First-principles data

Compound; Symmetry; Case; Method; Remark; Result; measured
GaCo3FeTi2Ge (100); P4/nmm; -; r2SCAN; -; work function 4.46 eV; -
ZnAl2Te4; P-421m; -; derived from HSE06, and from the study of doping limits (r²SCAN, against HSE06's band edges); -; span between the two doping limits 0.90 eV; -
Sr4Ag6HgCdAs6O24; P1; -; r²SCANh; -; volume 14.6 Å³ per atom; -
Ta2Sc4C5; P2/m; -; r2SCAN; -; bulk modulus 179 GPa; -
Sc23SbTe12S24; Pmm2; -; HSEsol; -; density 3.89 g/cm³; -
AuCu6O8 (010); Immm; -; r2SCAN; -; surface energy 0.94 J/m²; -
Ag32O16N15S8Cl; P1; -; r²SCANh; -; net moment 0.00 μB per atom; -
BeMgCu4Si2Te8; P-4; -; r²SCAN+rVV10; -; energy of formation -0.24 eV per atom; -
Na4RuH6; P4/mnc; -; r²SCAN+rVV10; -; "density 2.31 g/cm³; energy above competing phases 19 meV/atom; cohesive energy 2.62 eV/atom"; -
Ga2Al7; R-3m; -; r2SCAN; -; "energy above competing phases 23 meV/atom; states at Fermi level 0.35 per eV per atom"; -
GaCo3Sc2; P6_3/mmc; -; PBEsol; -; net moment 0.00 μB per atom; -
SnAgF6; P-1; start: r²SCAN; spin-polarised G0W0 from r²SCAN; -; margin from the conduction edge up to the lowest empty d level by G0W0 from r2SCAN 0.00 eV; -
MoO3; I23; -; HSE06; -; theoretical least direct gap 2.79 eV; MoO3 (orthorhombic alpha-MoO3, Pnma): smallest direct gap 3.2 eV (nanostructure, diffuse reflectance spectroscopy)
BaCaF4; I41/amd; -; r²SCAN+U; -; bulk modulus 72 GPa; -
Cu24BiDy4Na3O32; Im-3; -; r²SCAN+U; "4f moments left out; the magnetic order is undecided"; "largest atomic moment 0.57 μB; magnetisation 0.01 T; size of the spin polarisation at Fermi level 40 %; lead of parallel spins over the best other order -52 meV per magnetic atom"; -
SnCa2S4 (001); Pbam; -; r²SCAN+rVV10; -; surface energy 0.67 J/m²; -
Zr4Sr23LiO32; Cm; -; PBE0; -; volume 17.2 Å³ per atom; -
HfLi2Cl6; R-3; -; HSE06+D3; -; volume 21.6 Å³ per atom; -
AlFeMn2Zr2 (021); Cmcm; -; r2SCAN; -; surface energy 2.06 J/m²; -
ZrPdTe; P4/nmm; -; PBEsol; -; "shear modulus 30 GPa; Young's modulus 83 GPa"; -
Au4Ti3N2; P-3m1; -; PBEsol; -; net moment 0.00 μB per atom; -
MgTa2N4; Cmcm; (001) surface; r2SCAN; may be polar; surface energy 1.75 J/m²; -
CsRb(SH)(SeH); P4; -; r²SCAN+rVV10; -; bulk modulus 18 GPa; -
SrBeBiH; P-3m1; elements: metals; r2SCAN; another defect is cheaper; energy of the cheapest swap of two unlike atoms 4.16 eV; -